Simulation summary

1. YbMg2Sb2 in P-3m1: PBEsol (remark: 4f levels left out) calculated energy gap 0.55 eV
2. NbWS<sub>3</sub>Se in P3m1, -1% biaxial strain in the (0001) plane: optB88-vdW calculated energy gap 0.00 eV
3. Bi2Te2S in R-3m: GW (G0W0 from PBE) calculated energy gap 0.33 eV [experimental value: band gap = 0.22 eV (polycrystal, from the Seebeck coefficient against temperature)]
4. AgCu<sub>6</sub>In<sub>5</sub> in P3m1, at 2 GPa: PBEsol calculated energy gap 0.00 eV
5. HfZr<sub>3</sub>Se<sub>8</sub> in I-42m: PBE calculated energy gap 0.56 eV
6. ZrSi3O8 in P-4m2: LAK calculated energy gap 4.76 eV
7. In<sub>5</sub>AlAs<sub>6</sub> in P-4m2, at 6 GPa: HSE06@PBE calculated energy gap 1.07 eV
8. HfSn<sub>2</sub>GeO<sub>8</sub> in Pmmm, -0.8% biaxial strain in the (100) plane: LDA calculated energy gap 1.23 eV
9. SbB<sub>7</sub>N<sub>8</sub> in Amm2: LDA calculated energy gap 0.00 eV
10. CdZn<sub>2</sub>O<sub>3</sub> in Cm, +1% uniaxial strain along [010]: HSE06@PBE calculated energy gap 1.75 eV
11. ZrTiO<sub>4</sub> in Cmmm, -0.5% biaxial strain in the (001) plane: PBEsol+U calculated energy gap 2.42 eV [experimental value: unstrained ZrTiO4 (alloy, Pbcn): band gap = 3.65 eV (diffuse reflectance at room temperature)]
12. W<sub>3</sub>MoO<sub>12</sub> in P4/mmm, +0.5% biaxial strain in the (001) plane: PBE (remark: doubtful: the gap is so narrow that the bands may be crossed or inverted) calculated energy gap 0.14 eV
13. α-Cs3Sb2Cl9 in P321: PBEsol calculated energy gap 2.17 eV [experimental value: optical gap = 2.86 eV (single crystal, 295 K, UV-vis absorption edge)]
14. ZrTi<sub>5</sub>N<sub>6</sub> in C2/m, -1.2% uniaxial strain along [010]: r2SCAN calculated energy gap 0.00 eV
15. Ge2STe in Cm, -0.75% biaxial strain in the (100) plane: GW (G0W0 from PBE) calculated energy gap 0.48 eV
16. Cd<sub>3</sub>SeTe<sub>2</sub> in P3m1, P3m1 order with 33% unlike pairs: HSE06@PBE calculated energy gap 1.01 eV
17. CdHfO<sub>3</sub> in C2/m: HSE06@PBE calculated energy gap 4.10 eV
18. layered LiCoO2, +3% biaxial strain in the (0001) plane: HSE06 calculated energy gap 3.96 eV
19. Sn<sub>2</sub>Ge<sub>5</sub>C in P3m1: MS2 calculated energy gap 0.00 eV
20. Lu<sub>2</sub>ScAlO<sub>6</sub> in P-6m2: LDA calculated energy gap 2.99 eV
21. LiC in Immm, -1.5% biaxial strain in the (100) plane: GW (G0W0 from PBEsol) calculated energy gap 5.38 eV
22. Pb<sub>2</sub>SiGe<sub>3</sub> in Cm, +3.6% uniaxial strain along [001]: rSCAN calculated energy gap 0.00 eV
23. FeB-type TiSi: RPBE calculated energy gap 0.00 eV [experimental value: band gap = 0 eV (metallic, no gap)]
24. Li<sub>3</sub>Bi in P6<sub>3</sub>/mmc: r2SCAN calculated energy gap 0.79 eV [experimental value: Li3Bi (Fm-3m): band gap = 0.7 eV (thermal gap)]
25. LuNi4P2 in P42/mnm, +0.75% biaxial strain in the (100) plane: PBEsol calculated energy gap 0.00 eV [experimental value: unstrained LuNi4P2 (P42/mnm): band gap = 0 eV (a metal, no gap)]
26. MgSiSb<sub>2</sub> in P3m1: HSE06 calculated energy gap 0.00 eV
27. HfRuWN<sub>3</sub> in I4mm: r2SCAN+rVV10 calculated energy gap 0.00 eV
28. InGaPAs in R3m: HSE06 calculated energy gap 0.91 eV
29. HfSi<sub>2</sub>O<sub>6</sub> in C222, at 2 GPa: HSEsol calculated energy gap 6.66 eV
30. AlIn<sub>3</sub>PAs<sub>3</sub> in Amm2: vdW-DF-cx calculated energy gap 0.23 eV
31. CdSn3O4, sheet, -2% uniaxial strain in its plane, at right angles to a shortest lattice vector: PBEsol calculated energy gap 1.65 eV
32. MoWO6 in P4/mmm, +1.5% biaxial strain in the (001) plane: PBE calculated energy gap 0.15 eV